Relaxed structures from a DFT study of Rh on Li's site in LiTaO3 (R3c)

They can include metastable forms and reference structures, such as a clean host or a free molecule. Learned potentials proposed many of the starting structures, and made any amorphous part.

A periodic cell (Li15O48RhTa16, charge +2), relaxed in r2SCAN with forces of up to 0.15 eV/Å left:
80
Lattice="5.1374 -8.8982 0 -5.1374 -8.8982 0 -5.1374 -2.9661 -9.201" pbc="T T T"
Li -7.669 -16.282 -9.17
Li -2.611 -16.302 -9.173
Li -5.119 -11.908 -9.175
Rh 0.004 -11.863 -8.869
Ta -5.137 -14.831 -8.481
Ta -7.624 -10.357 -8.512
Ta -2.631 -10.323 -8.51
Ta -5.156 -6.018 -8.513
O -4.249 -19.472 -7.56
O -1.557 -11.74 -7.557
O -4.459 -4.374 -7.564
O -4.118 -16.144 -7.527
O -6.784 -15.05 -7.53
O -1.637 -15.035 -7.52
O -4.504 -13.286 -7.534
O -6.705 -11.695 -7.517
O -4.205 -10.584 -7.513
O -7.06 -8.856 -7.519
O -1.923 -8.851 -7.528
O -4.139 -7.249 -7.514
Li -5.145 -17.757 -6.891
Li -7.669 -13.356 -6.896
Li -2.595 -13.376 -6.893
Li -5.135 -8.897 -6.792
Ta -2.579 -16.317 -6.171
Ta -5.128 -11.878 -6.17
Ta -2.562 -7.405 -6.171
Ta 0.001 -11.867 -6.069
O -3.595 -17.642 -5.232
O -3.209 -14.778 -5.219
O -6.139 -13.187 -5.212
O -0.966 -13.217 -5.188
O -3.472 -12.088 -5.228
O -5.762 -10.332 -5.234
O -0.681 -10.347 -5.193
O -3.575 -8.723 -5.229
O -6.068 -7.631 -5.226
O -0.92 -7.624 -5.213
O -3.201 -5.857 -5.236
O -3.481 -3.129 -5.189
Li -5.135 -14.829 -4.623
Li -2.619 -10.375 -4.569
Li -7.67 -10.339 -4.572
Li -5.112 -5.98 -4.572
Ta -2.575 -13.375 -3.875
Ta -5.138 -8.899 -3.88
Ta -0.018 -8.882 -3.876
Ta -2.546 -4.442 -3.875
O -1.655 -18.014 -2.945
O -1.579 -14.676 -2.889
O -4.222 -13.552 -2.913
O 0.935 -13.549 -2.917
O -1.924 -11.826 -2.922
O -4.117 -10.221 -2.942
O 0.995 -10.212 -2.915
O -1.645 -9.089 -2.892
O -4.496 -7.351 -2.948
O 0.651 -7.36 -2.916
O -1.562 -5.776 -2.911
O -1.908 -2.922 -2.897
Li -2.548 -16.34 -2.311
Li 0.001 -11.864 -2.254
Li -5.119 -11.835 -2.314
Li -2.599 -7.413 -2.318
Ta 0.036 -14.806 -1.607
Ta -2.559 -10.429 -1.611
Ta 2.529 -10.367 -1.609
Ta 0.002 -5.936 -1.627
O -0.943 -16.203 -0.614
O -0.629 -13.304 -0.626
O -3.592 -11.714 -0.64
O 1.57 -11.69 -0.622
O -0.932 -10.592 -0.622
O -3.282 -8.876 -0.615
O 1.933 -8.822 -0.644
O -0.992 -7.272 -0.625
O -3.469 -6.151 -0.638
O 1.655 -6.122 -0.62
O -0.66 -4.399 -0.627
O -0.908 -1.613 -0.61

A periodic cell (Li15O48RhTa16, charge +4, atomic moments summing to 1.9 μB), relaxed in r2SCAN with forces of up to 0.18 eV/Å left:
80
Lattice="5.1374 -8.8982 0 -5.1374 -8.8982 0 -5.1374 -2.9661 -9.201" pbc="T T T"
Li -5.158 -11.801 -9.182
Li -2.629 -7.457 -9.161
Li -7.64 -7.438 -9.16
Ta -5.136 -14.831 -8.455
Ta -2.575 -10.433 -8.431
Ta -7.749 -10.339 -8.415
Ta -5.114 -5.888 -8.444
Li -5.13 -8.878 -7.721
O -1.617 -15.031 -7.48
O -4.491 -13.31 -7.452
O -6.735 -11.684 -7.496
O -4.234 -10.596 -7.489
O -1.924 -8.882 -7.499
O -7.061 -8.83 -7.492
O -4.115 -7.238 -7.498
O -4.205 -19.421 -7.391
O -4.144 -16.145 -7.44
O -6.768 -15.027 -7.445
O -1.632 -11.723 -7.38
O -4.44 -4.428 -7.406
Li -2.564 -13.381 -6.862
Li -7.685 -13.329 -6.87
Li -0.03 -8.888 -6.851
Ta -2.606 -16.312 -6.195
Ta -5.122 -11.903 -6.213
Ta -0.005 -11.874 -6.246
Ta -2.545 -7.38 -6.217
O -3.213 -14.758 -5.206
O -6.16 -13.203 -5.212
O -5.889 -10.373 -5.158
O -3.483 -8.825 -5.175
O -0.91 -7.641 -5.198
O -3.518 -17.59 -5.134
O -1.005 -13.115 -5.096
O -3.561 -12.052 -5.135
O -0.562 -10.369 -5.096
O -6.034 -7.534 -5.146
O -3.2 -5.957 -5.138
O -3.555 -3.216 -5.1
Li 0.021 -14.713 -4.689
Li -2.459 -10.473 -4.705
Li 2.446 -10.425 -4.674
Li -0.004 -5.938 -4.57
Ta -5.11 -8.92 -4.242
Ta -2.613 -13.416 -3.89
Ta -0.035 -8.845 -3.878
Ta -2.497 -4.444 -3.895
Li 0.019 -11.849 -3.398
O 0.911 -13.589 -2.91
O -4.221 -13.549 -2.866
O -1.933 -11.798 -2.925
O 1.057 -10.194 -2.897
O 0.649 -7.353 -2.878
O -1.561 -5.771 -2.87
O -1.592 -14.667 -2.825
O -1.633 -9.088 -2.822
O -1.925 -2.938 -2.845
O -1.466 -17.949 -2.697
O -4.241 -10.145 -2.738
O -4.528 -7.505 -2.73
Li -2.527 -7.376 -2.277
Li 2.512 -7.398 -2.269
Li -0.006 -3.016 -2.25
Ta 0.01 -14.634 -1.588
Ta -2.421 -10.514 -1.611
Ta 2.436 -10.466 -1.56
Ta -0.006 -5.938 -1.569
Rh -5.114 -8.874 -1.44
O -0.893 -16.274 -0.569
O -3.537 -11.663 -0.564
O -3.41 -8.875 -0.595
O 1.949 -8.876 -0.578
O -1.053 -7.223 -0.554
O -3.538 -6.142 -0.569
O -0.89 -1.58 -0.583
O -0.716 -13.309 -0.493
O 1.601 -11.76 -0.501
O -0.909 -10.536 -0.502
O 1.627 -6.191 -0.547
O -0.587 -4.396 -0.547

A periodic cell (Li15O48RhTa16), relaxed in r2SCAN with forces of up to 0.23 eV/Å left:
80
Lattice="5.1374 -8.8982 0 -5.1374 -8.8982 0 -5.1374 -2.9661 -9.201" pbc="T T T"
Li -5.117 -11.855 -9.182
Li -7.667 -7.375 -9.162
Li -2.591 -7.409 -9.164
Rh -0.037 -11.974 -8.88
Ta -5.134 -14.839 -8.501
Ta -7.683 -10.361 -8.533
Ta -2.549 -10.387 -8.53
Ta -5.083 -5.791 -8.416
O -4.273 -19.486 -7.573
O -4.119 -16.145 -7.538
O -6.76 -15.071 -7.522
O -1.628 -15.009 -7.521
O -4.519 -13.288 -7.54
O -1.616 -11.809 -7.517
O -6.736 -11.685 -7.522
O -4.211 -10.597 -7.549
O -7.081 -8.85 -7.539
O -1.886 -8.914 -7.511
O -4.092 -7.29 -7.541
O -4.324 -4.751 -6.993
Li -2.63 -13.382 -6.857
Li -5.124 -8.883 -6.938
Li -7.558 -13.398 -6.8
Li -0.002 -8.884 -6.846
Ta -2.556 -16.299 -6.195
Ta 0.052 -11.944 -6.174
Ta -5.136 -11.834 -6.211
Ta -2.602 -7.443 -6.213
O -0.9 -7.668 -5.253
O -3.553 -17.622 -5.229
O -3.238 -14.767 -5.245
O -6.138 -13.179 -5.242
O -1.04 -13.156 -5.182
O -3.506 -12.055 -5.23
O -0.601 -10.38 -5.206
O -5.787 -10.313 -5.245
O -3.568 -8.77 -5.225
O -6.053 -7.606 -5.238
O -3.451 -3.112 -5.168
O -3.105 -5.961 -5.123
Li -5.109 -5.907 -4.676
Li -2.554 -19.23 -4.593
Li -2.538 -10.397 -4.621
Li -0.028 -5.959 -4.591
Ta -2.603 -13.354 -3.903
Ta -5.13 -8.899 -3.887
Ta -0.018 -8.873 -3.917
Ta -2.54 -4.423 -3.887
O -1.57 -14.646 -2.975
O 0.92 -13.508 -2.964
O -1.651 -17.996 -2.945
O -4.233 -13.548 -2.899
O -1.953 -11.814 -2.918
O -4.15 -10.22 -2.914
O 1.006 -10.222 -2.928
O -1.655 -9.097 -2.916
O -4.495 -7.352 -2.946
O 0.631 -7.366 -2.927
O -1.565 -5.747 -2.89
O -1.875 -2.917 -2.891
Li -2.566 -16.285 -2.302
Li -0.015 -11.853 -2.317
Li -2.574 -7.385 -2.335
Li 0.004 -2.959 -2.208
Ta 0.008 -14.777 -1.648
Ta -2.55 -10.405 -1.615
Ta 2.52 -10.376 -1.64
Ta -0.019 -5.88 -1.565
O -1.141 -15.973 -0.741
O -0.635 -13.238 -0.673
O -3.565 -11.684 -0.589
O 1.582 -11.693 -0.625
O -0.924 -10.557 -0.625
O -3.285 -8.885 -0.617
O 1.922 -8.845 -0.65
O -1.042 -7.274 -0.636
O -3.512 -6.139 -0.635
O 1.59 -6.137 -0.569
O -0.62 -4.389 -0.576
O -0.92 -1.693 -0.636

A periodic cell (Li15O48RhTa16, atomic moments summing to 2 μB), relaxed in r2SCAN with forces of up to 0.35 eV/Å left:
80
Lattice="5.1374 -8.8982 0 -5.1374 -8.8982 0 -5.1374 -2.9661 -9.201" pbc="T T T"
Li -5.145 -11.859 -9.173
Li -7.684 -7.407 -9.17
Li -2.572 -7.42 -9.175
Rh 0.021 -11.869 -8.935
Ta -5.137 -14.83 -8.502
Ta -7.724 -10.373 -8.493
Ta -2.582 -10.396 -8.485
Ta -5.119 -5.921 -8.487
O -4.114 -16.132 -7.53
O -6.775 -15.06 -7.531
O -1.621 -15.007 -7.52
O -4.516 -13.289 -7.538
O -6.736 -11.697 -7.515
O -4.24 -10.584 -7.536
O -1.91 -8.879 -7.521
O -7.048 -8.83 -7.54
O -4.121 -7.271 -7.535
O -4.187 -19.353 -7.393
O -1.683 -11.741 -7.405
O -4.378 -4.492 -7.393
Li -5.139 -8.891 -6.911
Li -7.626 -13.374 -6.836
Li -2.62 -13.383 -6.837
Li -0.011 -8.827 -6.83
Ta -2.551 -16.325 -6.202
Ta -5.143 -11.852 -6.197
Ta -2.582 -7.429 -6.198
Ta 0 -11.866 -6.131
O -3.563 -17.615 -5.22
O -3.204 -14.77 -5.245
O -6.154 -13.194 -5.247
O -0.987 -13.195 -5.187
O -3.512 -12.074 -5.219
O -5.787 -10.328 -5.228
O -0.655 -10.34 -5.187
O -3.573 -8.748 -5.227
O -6.05 -7.616 -5.224
O -0.913 -7.628 -5.24
O -3.197 -5.9 -5.219
O -3.494 -3.153 -5.174
Li -2.567 -19.262 -4.596
Li -2.573 -10.388 -4.597
Li -5.124 -5.933 -4.614
Li -0.001 -5.93 -4.594
Ta -2.586 -13.365 -3.894
Ta -5.138 -8.898 -3.883
Ta -0.005 -8.877 -3.891
Ta -2.555 -4.453 -3.889
O -1.651 -18 -2.929
O -1.578 -14.669 -2.927
O -4.218 -13.55 -2.917
O 0.924 -13.549 -2.934
O -1.913 -11.819 -2.943
O -4.133 -10.226 -2.926
O 1 -10.22 -2.935
O -1.641 -9.095 -2.939
O -4.486 -7.367 -2.928
O 0.65 -7.362 -2.921
O -1.563 -5.773 -2.914
O -1.914 -2.926 -2.936
Li -0.002 -11.867 -2.302
Li -2.56 -7.42 -2.284
Li 2.572 -7.404 -2.272
Li -0.01 -2.963 -2.269
Ta 0.009 -14.802 -1.619
Ta -2.54 -10.414 -1.628
Ta 2.535 -10.393 -1.621
Ta -0.002 -5.934 -1.569
O -1.069 -16.081 -0.68
O -3.095 -8.826 -0.692
O -0.948 -1.788 -0.684
O -0.648 -13.287 -0.639
O -3.559 -11.699 -0.621
O 1.561 -11.718 -0.638
O -0.906 -10.591 -0.637
O 1.931 -8.861 -0.622
O -0.991 -7.237 -0.598
O -3.502 -6.133 -0.616
O 1.636 -6.142 -0.603
O -0.625 -4.413 -0.603

A periodic cell (Li15O48RhTa16, charge -2), relaxed in r2SCAN with forces of up to 0.33 eV/Å left:
80
Lattice="5.1374 -8.8982 0 -5.1374 -8.8982 0 -5.1374 -2.9661 -9.201" pbc="T T T"
Li -7.65 -16.381 -9.182
Li -2.497 -16.231 -9.112
Li -5.251 -11.904 -9.132
Ta -7.872 -10.358 -8.584
Ta -5.152 -14.885 -8.5
Ta -5.133 -5.898 -8.475
Ta -2.623 -10.423 -8.442
O -4.563 -13.298 -7.555
O -4.14 -16.145 -7.47
O -6.806 -15.065 -7.55
O -1.636 -15.034 -7.506
O -6.751 -11.627 -7.488
O -4.276 -10.55 -7.494
O -1.95 -8.872 -7.498
O -7.085 -8.849 -7.507
O -4.167 -7.245 -7.494
O -4.468 -4.402 -7.49
O -4.24 -19.389 -7.377
O -1.651 -11.706 -7.42
Li -2.546 -4.441 -6.863
Li -2.658 -13.362 -6.835
Li -5.182 -8.911 -6.756
Li -0.049 -8.849 -6.812
Ta -2.533 -16.391 -6.19
Ta -0.018 -11.855 -6.196
Ta -5.203 -11.824 -6.187
Ta -2.603 -7.433 -6.183
O -3.517 -12.133 -5.253
O -3.19 -5.843 -5.277
O -3.583 -17.651 -5.191
O -3.206 -14.821 -5.219
O -6.161 -13.185 -5.237
O -0.987 -13.215 -5.231
O -0.68 -10.351 -5.183
O -3.576 -8.734 -5.199
O -6.068 -7.676 -5.166
O -0.933 -7.629 -5.216
O -3.509 -3.15 -5.199
O -5.746 -10.323 -5.145
Li -7.669 -10.375 -4.567
Li -2.631 -10.425 -4.632
Li -5.115 -5.956 -4.595
Li -0.015 -5.918 -4.564
Ta -2.556 -13.42 -3.923
Ta -0.011 -8.915 -3.879
Ta -2.597 -4.432 -3.89
Ta -5.084 -8.859 -3.697
O -4.301 -7.163 -3.204
O -1.857 -11.887 -2.956
O -4.064 -10.363 -3.042
O -1.543 -5.748 -2.963
O -1.689 -17.976 -2.906
O -1.516 -14.694 -2.944
O -4.188 -13.576 -2.914
O 0.944 -13.524 -2.905
O 0.984 -10.23 -2.897
O -1.661 -9.119 -2.934
O 0.622 -7.381 -2.904
O -1.921 -2.897 -2.936
Li -2.457 -7.393 -2.373
Li -0.022 -3.018 -2.317
Li -0.001 -11.938 -2.219
Li 2.534 -7.361 -2.24
Ta -2.54 -10.518 -1.673
Ta 0.115 -14.959 -1.592
Ta 2.54 -10.393 -1.576
Ta -0.032 -5.924 -1.554
Rh -4.877 -8.457 -0.777
O -1.297 -16.039 -0.69
O -0.883 -10.705 -0.694
O -0.58 -13.391 -0.579
O -3.574 -11.746 -0.626
O 1.6 -11.717 -0.593
O -2.905 -8.998 -0.568
O 1.87 -8.883 -0.577
O -1.025 -7.241 -0.636
O 1.56 -6.116 -0.551
O -3.322 -5.908 -0.634
O -0.65 -4.367 -0.628
O -0.936 -1.714 -0.632

A periodic cell (Li15O48RhTa16, charge -1, atomic moments summing to 1 μB), relaxed in r2SCAN with forces of up to 0.23 eV/Å left:
80
Lattice="5.1374 -8.8982 0 -5.1374 -8.8982 0 -5.1374 -2.9661 -9.201" pbc="T T T"
Li -5.235 -11.879 -9.182
Li -2.56 -7.477 -9.15
Li -7.62 -7.315 -9.14
Ta -7.8 -10.35 -8.583
Ta -5.142 -14.865 -8.487
Ta -5.124 -5.901 -8.484
Ta -2.627 -10.415 -8.447
O -4.142 -16.149 -7.478
O -6.792 -15.046 -7.518
O -1.637 -15.045 -7.528
O -4.53 -13.298 -7.533
O -6.743 -11.65 -7.515
O -4.282 -10.556 -7.5
O -1.943 -8.875 -7.504
O -7.067 -8.848 -7.507
O -4.141 -7.248 -7.518
O -4.464 -4.411 -7.491
O -4.25 -19.411 -7.423
O -1.672 -11.708 -7.403
Li -7.698 -13.315 -6.882
Li -5.164 -8.89 -6.902
Li -2.609 -13.371 -6.831
Li -0.041 -8.873 -6.804
Ta -2.548 -16.376 -6.209
Ta -5.186 -11.865 -6.208
Ta -0.022 -11.863 -6.206
Ta -2.585 -7.423 -6.188
O -6.179 -13.202 -5.254
O -3.562 -17.65 -5.203
O -3.207 -14.808 -5.233
O -1.012 -13.21 -5.245
O -3.537 -12.098 -5.223
O -5.803 -10.349 -5.184
O -0.643 -10.343 -5.196
O -3.576 -8.76 -5.227
O -6.049 -7.636 -5.205
O -0.929 -7.636 -5.22
O -3.231 -5.91 -5.214
O -3.517 -3.185 -5.201
Li -2.571 -10.419 -4.637
Li 2.544 -10.411 -4.57
Li -0.017 -5.934 -4.563
Li -0.015 -14.818 -4.53
Ta -2.565 -13.42 -3.923
Ta -5.137 -8.927 -3.894
Ta 0.011 -8.907 -3.88
Ta -2.582 -4.449 -3.894
O -1.508 -14.668 -2.959
O -1.858 -11.865 -2.974
O -1.549 -5.777 -2.973
O -1.633 -17.987 -2.887
O -4.195 -13.565 -2.918
O 0.93 -13.595 -2.921
O -4.114 -10.261 -2.932
O 1.015 -10.231 -2.916
O -1.634 -9.138 -2.945
O -4.427 -7.408 -2.935
O 0.647 -7.372 -2.913
O -1.936 -2.922 -2.923
Li -2.466 -7.439 -2.397
Li -2.565 -16.265 -2.281
Li 0.037 -11.906 -2.273
Li -0.019 -2.997 -2.274
Ta -2.507 -10.527 -1.667
Ta 2.56 -10.384 -1.566
Ta -0.024 -5.915 -1.573
Ta 0.091 -14.885 -1.534
O -1.336 -15.994 -0.719
O -0.87 -10.67 -0.669
O -0.616 -13.353 -0.57
O -3.557 -11.742 -0.627
O 1.584 -11.713 -0.6
O -2.934 -8.972 -0.616
O 1.873 -8.886 -0.576
O -1.022 -7.243 -0.646
O -3.321 -5.893 -0.633
O -0.644 -4.357 -0.647
O -0.931 -1.707 -0.622
Rh -4.873 -8.338 -0.464
O 1.532 -6.11 -0.532

A periodic cell (Li15O48RhTa16, charge +1, atomic moments summing to 1 μB), relaxed in r2SCAN with forces of up to 0.23 eV/Å left:
80
Lattice="5.1374 -8.8982 0 -5.1374 -8.8982 0 -5.1374 -2.9661 -9.201" pbc="T T T"
Li -7.682 -16.31 -9.17
Li -2.584 -16.316 -9.171
Li -5.143 -11.881 -9.168
Rh -0.013 -11.856 -8.895
Ta -5.14 -14.83 -8.486
Ta -7.681 -10.373 -8.506
Ta -2.608 -10.386 -8.457
Ta -5.141 -5.985 -8.511
O -4.257 -19.43 -7.524
O -4.116 -16.137 -7.523
O -6.781 -15.048 -7.527
O -1.625 -15.02 -7.516
O -4.516 -13.285 -7.528
O -6.735 -11.695 -7.504
O -4.256 -10.569 -7.524
O -1.923 -8.86 -7.521
O -7.06 -8.842 -7.533
O -4.133 -7.249 -7.517
O -4.444 -4.383 -7.549
O -1.711 -11.711 -7.355
Li -5.143 -17.746 -6.877
Li -2.539 -4.458 -6.869
Li -2.624 -13.391 -6.846
Li -5.148 -8.894 -6.831
Ta -2.562 -16.322 -6.188
Ta -5.141 -11.863 -6.177
Ta -2.564 -7.418 -6.179
Ta -0.026 -11.871 -6.106
O -3.573 -17.638 -5.232
O -3.201 -14.775 -5.23
O -6.151 -13.186 -5.22
O -0.964 -13.224 -5.179
O -3.505 -12.088 -5.206
O -5.779 -10.33 -5.221
O -0.649 -10.343 -5.182
O -3.57 -8.734 -5.225
O -6.056 -7.629 -5.224
O -0.907 -7.621 -5.228
O -3.2 -5.878 -5.226
O -3.503 -3.153 -5.193
Li -2.555 -19.261 -4.583
Li -5.131 -14.819 -4.606
Li -2.589 -10.383 -4.579
Li -5.112 -5.968 -4.574
Ta -2.575 -13.373 -3.876
Ta -5.138 -8.901 -3.873
Ta -0.001 -8.873 -3.886
Ta -2.55 -4.451 -3.876
O -1.649 -18.004 -2.926
O -1.58 -14.68 -2.891
O 0.928 -13.555 -2.917
O -4.213 -13.546 -2.91
O -1.901 -11.824 -2.945
O -4.117 -10.223 -2.934
O 1.007 -10.208 -2.917
O -1.631 -9.099 -2.936
O -4.49 -7.36 -2.935
O 0.66 -7.355 -2.912
O -1.56 -5.772 -2.907
O -1.912 -2.921 -2.904
Li -5.119 -11.851 -2.314
Li 0.007 -11.862 -2.274
Li -2.572 -7.432 -2.289
Li 2.58 -7.426 -2.272
Ta 0.019 -14.813 -1.603
Ta -2.541 -10.419 -1.617
Ta 2.53 -10.377 -1.606
Ta 0.02 -5.938 -1.592
O -3.083 -8.827 -0.69
O -0.99 -16.176 -0.627
O -0.636 -13.308 -0.62
O -3.572 -11.698 -0.629
O 1.579 -11.706 -0.621
O -0.898 -10.609 -0.64
O 1.931 -8.843 -0.614
O -0.974 -7.231 -0.588
O -3.482 -6.14 -0.628
O 1.651 -6.134 -0.6
O -0.643 -4.382 -0.628
O -0.919 -1.638 -0.618

A periodic cell (Li15O48RhTa16, charge +3, atomic moments summing to 1 μB), relaxed in r2SCAN with forces of up to 0.15 eV/Å left:
80
Lattice="5.1374 -8.8982 0 -5.1374 -8.8982 0 -5.1374 -2.9661 -9.201" pbc="T T T"
Li -7.659 -16.269 -9.167
Li -2.625 -16.297 -9.153
Li -5.108 -11.93 -9.179
Rh -0.024 -11.838 -8.902
Ta -5.139 -14.828 -8.465
Ta -7.576 -10.358 -8.525
Ta -2.669 -10.304 -8.494
Ta -5.163 -6.051 -8.511
O -4.263 -19.534 -7.605
O -1.548 -11.722 -7.559
O -4.498 -4.335 -7.604
O -4.12 -16.144 -7.517
O -6.786 -15.047 -7.519
O -1.64 -15.043 -7.511
O -4.502 -13.28 -7.529
O -6.703 -11.701 -7.506
O -4.219 -10.572 -7.497
O -7.072 -8.867 -7.506
O -1.917 -8.85 -7.524
O -4.138 -7.245 -7.501
Li -5.14 -17.759 -6.898
Li -7.681 -13.353 -6.921
Li -2.596 -13.38 -6.907
Li -5.146 -8.889 -6.754
Ta -2.586 -16.318 -6.16
Ta -5.124 -11.881 -6.155
Ta -2.558 -7.402 -6.159
Ta -0.011 -11.877 -6.032
O -3.605 -17.651 -5.23
O -3.21 -14.785 -5.198
O -6.131 -13.194 -5.194
O -0.963 -13.237 -5.173
O -3.466 -12.095 -5.22
O -0.687 -10.351 -5.183
O -5.758 -10.338 -5.221
O -3.575 -8.719 -5.223
O -6.071 -7.641 -5.224
O -0.92 -7.621 -5.197
O -3.2 -5.853 -5.225
O -3.477 -3.129 -5.193
Li -5.128 -14.836 -4.643
Li -2.63 -10.375 -4.564
Li -7.666 -10.328 -4.583
Li -5.108 -6.002 -4.591
Ta -2.576 -13.383 -3.862
Ta -5.137 -8.899 -3.874
Ta -0.023 -8.874 -3.873
Ta -2.52 -4.437 -3.881
O -1.652 -18.014 -2.935
O -1.583 -14.684 -2.86
O -4.228 -13.547 -2.903
O 0.94 -13.528 -2.908
O -1.927 -11.833 -2.91
O -4.113 -10.218 -2.936
O 0.997 -10.206 -2.898
O -1.64 -9.095 -2.882
O 0.65 -7.356 -2.908
O -4.499 -7.341 -2.945
O -1.569 -5.777 -2.896
O -1.903 -2.92 -2.882
Li -2.562 -16.347 -2.342
Li -5.11 -11.825 -2.33
Li -2.603 -7.425 -2.336
Li -0.007 -11.842 -2.237
Ta 0.074 -14.757 -1.639
Ta -2.559 -10.437 -1.607
Ta 2.512 -10.365 -1.616
Ta 0.009 -5.928 -1.638
O -0.884 -16.247 -0.581
O -0.624 -13.311 -0.612
O -3.599 -11.71 -0.626
O 1.574 -11.679 -0.608
O -0.937 -10.599 -0.613
O -3.299 -8.866 -0.62
O 1.955 -8.809 -0.634
O -0.975 -7.283 -0.624
O -3.473 -6.153 -0.619
O 1.661 -6.115 -0.618
O -0.672 -4.398 -0.623
O -0.886 -1.57 -0.586

A periodic cell (Li15O48RhTa16, charge +6), relaxed in r2SCAN with forces of up to 0.14 eV/Å left:
80
Lattice="5.1374 -8.8982 0 -5.1374 -8.8982 0 -5.1374 -2.9661 -9.201" pbc="T T T"
Li -5.173 -11.814 -9.171
Li -2.612 -7.452 -9.177
Li -7.646 -7.421 -9.156
Ta -5.138 -14.833 -8.442
Ta -2.605 -10.42 -8.395
Ta -7.726 -10.335 -8.399
Ta -5.09 -5.927 -8.405
Li -5.136 -8.884 -7.715
O -1.614 -15.024 -7.473
O -4.49 -13.309 -7.453
O -6.724 -11.691 -7.488
O -4.236 -10.592 -7.463
O -1.916 -8.882 -7.485
O -7.063 -8.831 -7.476
O -4.11 -7.261 -7.483
O -4.195 -19.427 -7.378
O -4.136 -16.151 -7.449
O -6.777 -15.027 -7.447
O -1.64 -11.716 -7.364
O -4.446 -4.449 -7.377
Li -2.571 -13.375 -6.878
Li -7.684 -13.326 -6.895
Li -0.019 -8.884 -6.875
Ta -0.006 -11.867 -6.253
Ta -2.628 -16.296 -6.187
Ta -5.126 -11.93 -6.196
Ta -2.521 -7.368 -6.201
O -3.22 -14.765 -5.189
O -6.155 -13.21 -5.197
O -5.877 -10.376 -5.153
O -3.482 -8.809 -5.166
O -0.905 -7.627 -5.187
O -6.041 -7.53 -5.158
O -3.534 -17.589 -5.124
O -1.006 -13.115 -5.087
O -3.559 -12.069 -5.12
O -0.572 -10.369 -5.088
O -3.189 -5.948 -5.122
O -3.559 -3.212 -5.08
Li -2.473 -10.474 -4.879
Li -5.109 -5.813 -4.878
Li -2.689 -19.311 -4.817
Li 0 -5.933 -4.549
Ta -5.119 -8.903 -4.269
Ta -2.6 -13.424 -3.891
Ta -0.049 -8.83 -3.886
Ta -2.49 -4.437 -3.899
Li 0.005 -11.853 -3.41
O 0.935 -13.549 -2.879
O -1.925 -11.823 -2.893
O 1.005 -10.208 -2.886
O 0.632 -7.36 -2.86
O -1.556 -5.754 -2.854
O -1.585 -14.697 -2.807
O -4.202 -13.564 -2.847
O -1.65 -9.069 -2.798
O -1.896 -2.919 -2.818
O -1.476 -17.967 -2.699
O -4.248 -10.109 -2.711
O -4.536 -7.533 -2.706
Li 2.476 -7.396 -2.282
Li -2.513 -7.34 -2.28
Li 0.026 -3.046 -2.27
Ta 0.012 -14.611 -1.63
Ta -2.394 -10.503 -1.632
Ta 2.382 -10.482 -1.617
Ta -0.004 -5.93 -1.57
Rh -5.139 -8.897 -1.433
O -3.579 -11.629 -0.579
O 2.005 -8.863 -0.592
O -3.553 -6.197 -0.584
O -0.867 -1.482 -0.559
O -0.824 -16.347 -0.536
O -0.699 -13.328 -0.485
O 1.603 -11.744 -0.494
O -0.914 -10.548 -0.498
O -3.462 -8.905 -0.548
O -1.06 -7.216 -0.543
O 1.634 -6.206 -0.532
O -0.582 -4.372 -0.546

A periodic cell (Li15O48RhTa16, charge +6, atomic moments summing to 1.9 μB), relaxed in r2SCAN with forces of up to 0.14 eV/Å left:
80
Lattice="5.1374 -8.8982 0 -5.1374 -8.8982 0 -5.1374 -2.9661 -9.201" pbc="T T T"
Li -5.155 -11.829 -9.197
Li -2.603 -7.454 -9.159
Li -7.638 -7.412 -9.165
Ta -5.141 -14.844 -8.446
Ta -2.609 -10.41 -8.433
Ta -7.715 -10.314 -8.431
Ta -5.077 -5.94 -8.414
Li -5.133 -8.884 -7.611
O -1.604 -15.023 -7.489
O -6.733 -11.677 -7.494
O -4.234 -10.59 -7.471
O -1.921 -8.9 -7.481
O -7.053 -8.825 -7.479
O -4.109 -7.259 -7.463
O -4.198 -19.398 -7.4
O -4.132 -16.142 -7.431
O -6.774 -15.048 -7.436
O -4.515 -13.314 -7.428
O -1.661 -11.75 -7.397
O -4.438 -4.432 -7.393
Li -7.679 -13.354 -6.929
Li -2.598 -13.416 -6.926
Li -0.028 -8.861 -6.878
Ta -0.036 -11.82 -6.355
Ta -2.61 -16.308 -6.191
Ta -5.14 -11.898 -6.227
Ta -2.528 -7.387 -6.187
O -3.174 -14.74 -5.202
O -6.223 -13.149 -5.196
O -5.892 -10.364 -5.156
O -3.485 -8.822 -5.15
O -0.894 -7.629 -5.189
O -6.021 -7.521 -5.161
O -3.507 -17.58 -5.109
O -0.983 -13.077 -5.096
O -3.575 -12.074 -5.114
O -0.55 -10.362 -5.113
O -3.18 -5.966 -5.1
O -3.613 -3.24 -5.085
Li -5.098 -5.823 -4.856
Li -2.47 -10.475 -4.811
Li 2.441 -10.423 -4.735
Li 0.006 -5.934 -4.584
Ta -5.133 -8.904 -4.249
Ta -2.624 -13.426 -3.853
Ta -0.049 -8.829 -3.886
Ta -2.486 -4.488 -3.838
Li -0.019 -11.831 -3.425
O -4.234 -13.558 -2.865
O 0.912 -13.543 -2.898
O -1.932 -11.817 -2.905
O 1.016 -10.214 -2.899
O 0.646 -7.352 -2.862
O -1.588 -14.675 -2.808
O -1.632 -9.09 -2.808
O -1.555 -5.792 -2.844
O -1.913 -2.94 -2.812
O -1.482 -17.962 -2.7
O -4.248 -10.108 -2.699
O -4.535 -7.525 -2.697
Li -2.535 -7.394 -2.3
Li 2.515 -7.426 -2.307
Li 0.012 -3.027 -2.29
Ta 0.03 -14.623 -1.614
Ta -2.404 -10.517 -1.611
Ta 2.373 -10.466 -1.612
Ta 0.011 -5.948 -1.55
Rh -5.135 -8.896 -1.413
O -0.856 -16.316 -0.555
O -3.553 -11.649 -0.563
O -3.426 -8.886 -0.566
O 1.969 -8.877 -0.58
O -3.529 -6.149 -0.575
O -0.574 -4.377 -0.554
O -0.847 -1.478 -0.559
O -0.7 -13.335 -0.477
O 1.605 -11.739 -0.482
O -0.91 -10.546 -0.485
O -1.036 -7.231 -0.543
O 1.658 -6.186 -0.544
